{"compound": "FeNiB2", "space_group": "Amm2", "system": "-2% [010] uniaxial strain", "method": "PBEsol", "volume [Å³ per atom]": 7.7}
{"compound": "Ge4SiC3", "space_group": "Pmm2", "method": "r²SCAN", "volume [Å³ per atom]": 14.4}
{"compound": "Pb2BiNbO6", "space_group": "Amm2", "system": "-3% biaxial strain in the (010) plane", "method": "MACE-MPA-0 (machine-learned potential)", "volume [Å³ per atom]": 17.1}
{"compound": "PbSiCSn", "space_group": "P3m1", "method": "rev-vdW-DF2", "volume [Å³ per atom]": 20.3}
{"compound": "Ga2PAs", "space_group": "P-4m2", "method": "PET-OMat-S (machine-learned potential)", "volume [Å³ per atom]": 22.3}
{"compound": "Pb2SSe", "space_group": "P4/mmm", "method": "LAK", "volume [Å³ per atom]": 29.7}
{"compound": "HfScAuGa", "space_group": "F-43m", "method": "LDA", "volume [Å³ per atom]": 18.1}
{"compound": "orthorhombic tridymite (SiO2)", "space_group": "C2221", "system": "-0.8% uniaxial strain along [100]", "method": "non-SCC DFTB (tight binding)", "volume [Å³ per atom]": 13.8, "measured": "unstrained SiO2 (C2221): volume 15.08 Å³/atom (diffraction)"}
{"compound": "GaAl3O6", "space_group": "R3", "system": "+2.4% (0001) biaxial strain", "method": "CHGNet 0.3.0 (machine-learned potential)", "volume [Å³ per atom]": 9.3}
{"compound": "Zr3Hf3N8", "space_group": "Imm2", "method": "r²SCAN", "volume [Å³ per atom]": 13.4}
{"compound": "Mo3IrCuAl3", "space_group": "P3m1", "system": "+1% biaxial strain in the (0001) plane", "method": "PBEsol", "volume [Å³ per atom]": 15.6}
{"compound": "GaAlN2", "space_group": "P3m1", "system": "+2% (0001) biaxial strain", "method": "PBE+D3", "volume [Å³ per atom]": 11.4}
{"compound": "WRuO4", "space_group": "Cmmm", "method": "PET-MAD-S 1.6 (machine-learned potential)", "volume [Å³ per atom]": 10.9}
{"compound": "BaSnO2", "space_group": "P4mm", "system": "-0.75% (001) biaxial strain", "method": "PBE+D3", "volume [Å³ per atom]": 18.8}
{"compound": "YSc2In2N5", "space_group": "R-3m", "method": "PBEsol", "volume [Å³ per atom]": 12.3}
{"compound": "monoclinic AlNbO4", "space_group": "C2/m", "system": "+2.4% [100] uniaxial strain", "method": "MACE-MPA-0 (machine-learned potential)", "volume [Å³ per atom]": 12.4}